Calculated properties

AlCrF6 (Fm-3m) | HLE17 | magnetization M 0.37 μB/atom
Al3In4P4As3 (R3m), P = 0.5 GPa | r2SCAN meta-GGA | volume strain ε_V -0.543 %
Sr3SiO (Imma), +0.5% biaxial strain in the (100) plane | HSE06 hybrid DFT | volume per atom 25.8 Å³/atom [measured: unstrained Sr3SiO (Pnma): volume 25.54 Å³/atom (diffraction)]
VMnSrBaO6 (F-43m) | optB88-vdW | magnetization M 0.21 μB/atom
Al6ScMg (P4/mmm) | DFT (PBEsol) | softest optical mode frequency at q = 0 (negative if unstable) 140.1 1/cm
K2Na3Br5 (C2/m) | SCAN (remark: doubtful: it includes the strain energy of another functional's geometry) | heat of formation -1.94 eV atom⁻¹
Hg2Cd5STe6 (Cm) | HSE06 hybrid DFT | smallest first-neighbour distance of tellurium 2.825 Å | largest Te–ligand distance in the first coordination shell 2.871 Å
NiNb7 (R-3m) | r2SCAN meta-GGA | volume per atom 17.1 Å³/atom
Ni3Pd2PtMnFe (Pm), P = 3 GPa | HSE06 hybrid DFT (remark: doubtful: the cell isn't fully relaxed) | calculated electronic band gap 0.00 eV
Rh2CaBa3O8 (P-3m1) | DFT (PBEsol) | average DOS within approximately ±0.4 eV of the Fermi level 0.470 states/eV per atom | near-E_F spin polarization 15.92 % | largest atomic spin magnetic moment 0.407 Bohr magnetons
La2ScGaO6 (C2/m) | r2SCAN meta-GGA | hole effective mass (harmonic mean over directions) 1.258 mₑ
Ba2TiOS3 (Immm) | DFT (PBEsol) | calculated electronic band gap 0.78 eV